We ran hybrid DFT (HSE06) on Zr3Bi2Sb (zirconium bismuth antimonide) [#63] and found that its volume is 24.3 Å³/atom.
We ran PET-OMat-S (machine-learned potential) on the Cd-Co compound Cd4Co [#72] and found that its volume is 20.9 Å³/atom.
When PbAg2GeO4 [I222] is calculated with DFT (r2SCAN), the volume is 14.8 Å³/atom.
We ran DFT-PBEsol on Cu2HgSSnTe3 [#8] (+2% uniaxial strain along [010]) and found that its volume is 27.3 Å³/atom.
When the Ca-Ag-Bi compound CaAgBi [#194] is calculated with rev-vdW-DF2, the volume is 27.7 Å³/atom.
Experimentally, C40H42 (P-1) at ambient pressure has a volume of 9.01 Å³/atom (100 K, diffraction). We ran rVV10 on C40H42 [#2] (at 1 GPa) and found that its volume is 8.3 Å³/atom.
We ran DFT (r2SCAN) on CsGeBr3 [P4/mmm] and found that its volume is 34.1 Å³/atom.
When Ti3GaC (titanium gallium carbide) [#221] is calculated with r²SCAN-L, the volume is 14.3 Å³/atom.
We ran PET-OMat-S (machine-learned potential) on NaPrRuH6 (sodium praseodymium ruthenium hydride) [#131] and found that its volume is 10.7 Å³/atom.
In the lab, C4H10F4GeS2 (P21/c) at ambient pressure shows a volume of 10.28 Å³/atom (120 K, diffraction). When C4H10F4GeS2 [#14] (at 3 GPa) is calculated with HSE06+D3(BJ), the volume is 8.9 Å³/atom.
When CHf2N [#12] is calculated with DFT-PBEsol, the volume is 11.8 Å³/atom.
When ScFe2CoC (scandium iron cobalt carbide) [#123] is calculated with r²SCAN+rVV10, the volume is 11.7 Å³/atom.